DFT results

crystal, symmetry, case, theory, remark, ΔHf [eV/atom], measured
rhombohedral Hg2PBr, R3m, "nanosheet, 1 layer", PBE+D4, -, -0.1, -
trigonal SrPb2F6, P-3m1, -, WC, doubtful: it includes the strain energy of another functional's geometry, -2.9, -
hexagonal ordered SrBr0.5ClI0.5, P-6m2, -, PET-OMAD-S (machine-learned potential), -, -2.1, -
zinc-blende CuCl, F-43m, -, GGA-PBE, -, -0.4, "formation enthalpy -134.7 kJ/mol (zincblende, 298 K)"
orthorhombic ordered Mg0.5Cd0.5AlInS4, Imm2, -, r²SCAN, -, -1.1, -
trigonal ordered In0.5Al0.5N, P3m1, -, PET-OMAD-S (machine-learned potential), -, -0.6, -
Li2AgAlN2, Pmn21, -, GGA-PBE, -, -0.4, -
tetragonal CoAu, P4/mmm, -, r²SCAN, doubtful: it includes the strain energy of another functional's geometry, 0.2, -
WMoTe4, P21/m, -, PBE+D3(BJ), -, -0.2, -
monoclinic Ga2Te2Se, Cc, -, r²SCAN+D4, doubtful: it includes the strain energy of another functional's geometry, -0.5, -
SnPt2S2Te4, -, nanosheet, LAK, -, -0.3, -
CrB-type CaSi, Cmcm, -, RPBE, doubtful: it includes the strain energy of another functional's geometry, -0.5, "formation enthalpy -99.2 kJ/mol, or -0.514 eV per atom (give or take 0.023, at 298 K, from vapour pressures by Knudsen effusion)"